{"compound": "TaSiC2", "space_group": "P3m1", "method": "r2SCAN", "unit-cell edge length a [Å]": 3.208, "unit cell dimension c [Å]": 5.518, "density [g/cc]": 7.868, "average nearest-neighbor distance [Å]": 1.959}
{"compound": "sudburyite (PdSb)", "system": "+1% biaxial strain in the (0001) plane", "method": "PBEsol", "unit-cell edge length a [Å]": 4.128, "unit cell dimension c [Å]": 5.516, "density [g/cc]": 9.308, "average nearest-neighbor distance [Å]": 2.754, "smallest first-neighbour distance of antimony [Å]": 2.754, "longest Sb–neighbour distance in the first coordination sphere [Å]": 2.754, "observed": "unstrained PdSb (B8_1 (NiAs type), P63/mmc): a = 4.078, c = 5.592 Å; unstrained PdSb (sudburyite, P63/mmc): density 9.37 g/cm³ (directly measured)"}
{"compound": "kotulskite (PdTe)", "method": "PBEsol", "unit-cell edge length a [Å]": 4.158, "unit cell dimension c [Å]": 5.612, "density [g/cc]": 9.248, "average nearest-neighbor distance [Å]": 2.781, "observed": "a = 4.14 Å (NiAs type), density 9.18 g/cm³ (kotulskite, nickeline type)"}
{"compound": "InSb (indium antimonide)", "system": "at 6 GPa", "method": "PBEsol", "unit-cell edge length a [Å]": 6.289, "density [g/cc]": 6.316, "average nearest-neighbor distance [Å]": 2.723, "smallest first-neighbour distance of antimony [Å]": 2.723, "longest Sb–neighbour distance in the first coordination sphere [Å]": 2.723, "ΔV/V [%]": -10.31, "observed": "InSb (cubic, F-43m) at ambient pressure: a = 6.48 Å, density 5.789 g/cm³ (single crystal, 298 K)"}
{"compound": "InAl2PAs2", "space_group": "I-4m2", "method": "PBEsol", "unit-cell edge length a [Å]": 4.061, "unit cell dimension c [Å]": 17.20, "density [g/cc]": 4.093, "average nearest-neighbor distance [Å]": 2.457, "smallest first-neighbour distance of aluminum [Å]": 2.411, "longest Al–neighbour distance in the first coordination sphere [Å]": 2.454}
{"compound": "B2PSb", "space_group": "R3m", "system": "+3% biaxial strain in the (0001) plane", "method": "PBEsol", "unit-cell edge length a [Å]": 3.556, "unit cell dimension c [Å]": 16.87, "density [g/cc]": 4.703, "average nearest-neighbor distance [Å]": 2.054, "smallest first-neighbour distance of phosphorus [Å]": 1.935, "longest P–neighbour distance in the first coordination sphere [Å]": 2.137}
{"compound": "rock-salt ScAs", "space_group": "Fm-3m", "method": "PBEsol", "unit-cell edge length a [Å]": 5.416, "density [g/cc]": 5.011, "average nearest-neighbor distance [Å]": 2.708, "observed": "a = 5.487 Å (NaCl type)"}
{"compound": "MgGeN2", "space_group": "P3m1", "system": "+1.5% biaxial strain in the (0001) plane", "method": "PBEsol", "unit-cell edge length a [Å]": 3.257, "unit cell dimension c [Å]": 5.335, "density [g/cc]": 4.233, "average nearest-neighbor distance [Å]": 1.887, "smallest first-neighbour distance of magnesium [Å]": 2.003, "longest Mg–neighbour distance in the first coordination sphere [Å]": 2.153, "observed": "unstrained MgGeN2 (Pna21): density 4.41 g/cm³ (X-ray density, X-ray powder diffraction)"}
{"compound": "hcp Re", "space_group": "P63/mmc", "system": "at 2.5 GPa", "method": "PBEsol", "unit-cell edge length a [Å]": 2.745, "unit cell dimension c [Å]": 4.433, "density [g/cc]": 21.38, "average nearest-neighbor distance [Å]": 2.725, "smallest first-neighbour distance of rhenium [Å]": 2.725, "longest Re–neighbour distance in the first coordination sphere [Å]": 2.745, "observed": "Re (P63/mmc) at ambient pressure: a = 2.76, c = 4.458 Å (powder X-ray diffraction); Re (hcp, P63/mmc) at ambient pressure: density 21.1 g/cm³"}
{"compound": "alpha-Sn", "space_group": "Fd-3m", "method": "PBEsol", "unit-cell edge length a [Å]": 6.541, "density [g/cc]": 5.636, "average nearest-neighbor distance [Å]": 2.832, "smallest first-neighbour distance of tin [Å]": 2.832, "longest Sn–neighbour distance in the first coordination sphere [Å]": 2.832, "observed": "a = 6.46 Å (α), density 5.75 g/cm³ (grey tin, 293 K)"}
{"compound": "matlockite (PbFCl)", "space_group": "P4/nmm", "method": "r2SCAN", "unit-cell edge length a [Å]": 4.107, "unit cell dimension c [Å]": 7.248, "density [g/cc]": 7.108, "average nearest-neighbor distance [Å]": 2.719, "observed": "a = 4.09, c = 7.21 Å (matlockite), density 7.12 g/cm³ (matlockite, microbalance)"}
{"compound": "CuAu-ordered GaAlAs2", "space_group": "P-4m2", "system": "-1.2% biaxial strain in the (110) plane", "method": "PBEsol", "unit-cell edge length a [Å]": 4.024, "unit cell dimension c [Å]": 5.613, "density [g/cc]": 4.507, "average nearest-neighbor distance [Å]": 2.450, "smallest first-neighbour distance of arsenic [Å]": 2.448, "longest As–neighbour distance in the first coordination sphere [Å]": 2.458}
{"compound": "antifluorite Mg2Sn", "method": "PBEsol", "unit-cell edge length a [Å]": 6.746, "density [g/cc]": 3.620, "average nearest-neighbor distance [Å]": 2.921, "observed": "a = 6.765 Å (300 K), density 3.53 g/cm³ (antifluorite)"}
{"compound": "B2 HfRu", "space_group": "Pm-3m", "method": "PBEsol", "unit-cell edge length a [Å]": 3.209, "density [g/cc]": 14.05, "average nearest-neighbor distance [Å]": 2.779, "observed": "a = 3.233 Å (diffraction)"}
{"compound": "WGeSi", "space_group": "I4mm", "method": "r2SCAN", "unit-cell edge length a [Å]": 3.268, "unit cell dimension c [Å]": 7.993, "density [g/cc]": 11.07, "average nearest-neighbor distance [Å]": 2.620}
{"compound": "intermetallic Ru2Al3", "space_group": "I4/mmm", "method": "PBEsol", "unit-cell edge length a [Å]": 3.074, "unit cell dimension c [Å]": 14.25, "density [g/cc]": 6.983, "average nearest-neighbor distance [Å]": 2.537}
{"compound": "Ruddlesden-Popper Ba2SnO4", "space_group": "I4/mmm", "system": "+1.6% uniaxial strain along [001]", "method": "PBEsol", "unit-cell edge length a [Å]": 4.135, "unit cell dimension c [Å]": 13.37, "density [g/cc]": 6.644, "average nearest-neighbor distance [Å]": 2.238, "smallest first-neighbour distance of tin [Å]": 2.067, "longest Sn–neighbour distance in the first coordination sphere [Å]": 2.090, "observed": "Ba2SnO4 (I4/mmm): density 6.4 g/cm³ (nanostructure, experimental, nanocrystalline powder, hydrostatic in toluene); unstrained Ba2SnO4 (K2MgF4 type, I4/mmm): a = 4.14, c = 13.295 Å"}
{"compound": "orthorhombic PtSi", "method": "PBEsol", "unit-cell edge length a [Å]": 5.572, "lattice parameter b [Å]": 3.609, "unit cell dimension c [Å]": 5.922, "density [g/cc]": 12.45, "average nearest-neighbor distance [Å]": 2.422, "observed": "a = 5.93 Å (oP8, on the paper's own axes), density 12.4 g/cm³ (300 K)"}
{"compound": "rock-salt TaC", "space_group": "Fm-3m", "method": "PBEsol", "unit-cell edge length a [Å]": 4.443, "density [g/cc]": 14.61, "average nearest-neighbor distance [Å]": 2.222, "average distance from Ta to its 6 nearest neighbors [Å]": 2.222, "observed": "a = 4.455 Å (rock-salt (B1), most probable value of several determinations), density 14.53 g/cm³ (rock-salt (B1), X-ray diffraction)"}
{"compound": "SrGaSnH (strontium gallium tin hydride)", "space_group": "P3m1", "method": "PBEsol", "unit-cell edge length a [Å]": 4.422, "unit cell dimension c [Å]": 5.020, "density [g/cc]": 5.412, "average nearest-neighbor distance [Å]": 2.173, "observed": "a = 4.483, c = 5.191 Å (diffraction)"}
{"compound": "dolomite CaMgC2O6", "system": "-2% biaxial strain in the (0001) plane", "method": "PBEsol", "unit-cell edge length a [Å]": 4.722, "unit cell dimension c [Å]": 16.22, "density [g/cc]": 2.933, "average nearest-neighbor distance [Å]": 1.473, "smallest first-neighbour distance of magnesium [Å]": 2.061, "longest Mg–neighbour distance in the first coordination sphere [Å]": 2.061, "observed": "unstrained CaMgC2O6 (dolomite, R-3): density 2.85 g/cm³ (298 K); unstrained CaMgC2O6 (R-3): a = 4.808, c = 16.022 Å (diffraction)"}
{"compound": "intermetallic Ru3Ni", "space_group": "P-6m2", "method": "PBEsol", "unit-cell edge length a [Å]": 2.665, "unit cell dimension c [Å]": 8.287, "density [g/cc]": 11.79, "average nearest-neighbor distance [Å]": 2.572}
{"compound": "rutile-type SiO2", "method": "r2SCAN", "unit-cell edge length a [Å]": 4.183, "unit cell dimension c [Å]": 2.673, "density [g/cc]": 4.266, "average nearest-neighbor distance [Å]": 1.762, "average distance from Si to its 6 nearest neighbors [Å]": 1.778, "observed": "a = 4.177, c = 2.665 Å (single crystal, 297 K, single-crystal X-ray diffraction), density 4.28 g/cm³ (stishovite, ambient conditions)"}
{"compound": "defect chalcopyrite ZnGa2Se4", "method": "PBEsol", "unit-cell edge length a [Å]": 5.505, "unit cell dimension c [Å]": 10.87, "average distance from Ga to its 4 nearest neighbors [Å]": 2.424, "observed": "a = 5.496, c = 10.99 Å (thiogallate)"}
{"compound": "Ti3WAl2C2 (titanium tungsten aluminum carbide)", "space_group": "P3m1", "method": "PBEsol", "unit-cell edge length a [Å]": 3.015, "unit cell dimension c [Å]": 13.57, "density [g/cc]": 6.301, "average nearest-neighbor distance [Å]": 2.269}
{"compound": "Ti2CSn MAX phase", "space_group": "P63/mmc", "method": "PBEsol", "unit-cell edge length a [Å]": 3.140, "unit cell dimension c [Å]": 13.63, "density [g/cc]": 6.463, "average nearest-neighbor distance [Å]": 2.325, "smallest first-neighbour distance of titanium [Å]": 2.123, "longest Ti–neighbour distance in the first coordination sphere [Å]": 2.123, "observed": "a = 3.163, c = 13.679 Å (211 MAX phase), density 6.36 g/cm³"}
{"compound": "SnGeSSe", "space_group": "R3m", "system": "+1.5% biaxial strain in the (0001) plane", "method": "PBEsol", "unit-cell edge length a [Å]": 4.039, "unit cell dimension c [Å]": 19.58, "density [g/cc]": 5.446, "average nearest-neighbor distance [Å]": 2.749, "smallest first-neighbour distance of tin [Å]": 2.771, "longest Sn–neighbour distance in the first coordination sphere [Å]": 3.063}
{"compound": "shandite Ni3Sn2S2", "system": "+2.4% uniaxial strain along [0001]", "method": "PBEsol", "unit-cell edge length a [Å]": 5.382, "unit cell dimension c [Å]": 13.34, "density [g/cc]": 7.109, "average nearest-neighbor distance [Å]": 2.324, "smallest first-neighbour distance of tin [Å]": 2.691, "longest Sn–neighbour distance in the first coordination sphere [Å]": 2.928, "observed": "unstrained Ni3Sn2S2 (R-3m): a = 5.464, c = 13.196 Å (diffraction); unstrained Ni3Sn2S2 (rhombohedral, R-3m): density 6.97 g/cm³ (calculated from X-ray cell)"}
{"compound": "AlN (aluminum nitride)", "system": "-2% biaxial strain in the (0001) plane", "method": "PBEsol", "unit-cell edge length a [Å]": 3.058, "unit cell dimension c [Å]": 5.055, "density [g/cc]": 3.324, "average nearest-neighbor distance [Å]": 1.874, "smallest first-neighbour distance of nitrogen [Å]": 1.874, "longest N–neighbour distance in the first coordination sphere [Å]": 1.900, "observed": "unstrained AlN (2H, P63mc): density 3.26 g/cm³; unstrained AlN (hcp, P63mc): a = 3.11, c = 4.975 Å"}
{"compound": "zinc-blende HgS", "system": "at 1 GPa", "method": "PBEsol", "unit-cell edge length a [Å]": 5.858, "density [g/cc]": 7.689, "average nearest-neighbor distance [Å]": 2.536, "smallest first-neighbour distance of mercury [Å]": 2.536, "longest Hg–neighbour distance in the first coordination sphere [Å]": 2.536, "ΔV/V [%]": -1.583, "observed": "HgS (cF8, F-43m) at ambient pressure: a = 5.85 Å; HgS (zincblende, F-43m) at ambient pressure: density 7.7 g/cm³ (300 K)"}
{"compound": "bcc Li", "system": "started as bcc", "method": "PBEsol", "unit-cell edge length a [Å]": 3.434, "density [g/cc]": 0.569, "average nearest-neighbor distance [Å]": 2.974, "shortest interatomic distance involving Li [Å]": 2.974, "observed": "a = 3.51 Å (bcc, higher-temperature allotrope), density 0.534 g/cm³ (bc cubic, 293 K)"}
{"compound": "breithauptite (NiSb)", "method": "PBEsol", "unit-cell edge length a [Å]": 3.915, "unit cell dimension c [Å]": 5.073, "density [g/cc]": 8.900, "average nearest-neighbor distance [Å]": 2.564, "observed": "a = 3.93, c = 5.12 Å (NiAs type), density 8.639 g/cm³ (breithauptite, X-ray density)"}